DFT results

PBE+U run on KSbCrO4 [R-3] finished: magnetic moment per atom = 0.4 μB/atom
DFT-PBE run on zinc blende ZnS, ε_biax = +1% in the (111) plane finished: calculated E_g^dir = 1.902 eV [experiment: unstrained ZnS (sphalerite, F-43m): band gap = 3.6 eV]
DFT-r2SCAN run on Mn3MgNa4F12 [Cmmm] finished: largest atomic spin magnetic moment = 4.620 Bohr magnetons
MACE-MPA-0 (machine-learned potential) run on AlIn4P4As [Imm2] finished: bulk modulus B = 70 GPa
MACE-MPA-0 (machine-learned potential) run on MgSiN2 [P3m1], constrained to the MgGeN2 lattice (remark: without LO-TO splitting) finished: highest phonon wavenumber at q = 0 (without LO–TO splitting) = 929 cm⁻¹ [experiment: unstrained MgSiN2 (wurtzite-derived orthorhombic, Pna21): highest zone-centre phonon = 1026 cm⁻¹ (powder, Raman)]
DFT-PBE run on GeBiGaS4 [I-4m2] finished: ρ_calc = 5.070 g/cc, mean nearest-neighbour distance = 2.581 Å, lattice constant a = 5.468 Å, c = 10.51 Å, average distance from the S site to its first coordination shell = 2.714 Å
HSE06@PBE run on ordered Ga0.5Al0.5As [P3m1] finished: calculated E_g^dir = 1.464 eV
Tersoff (force field) run on ordered Ge0.625Si0.375 [P3m1], [0001] axis strained uniaxially by -3.6% finished: V/N = 21 A^3/atom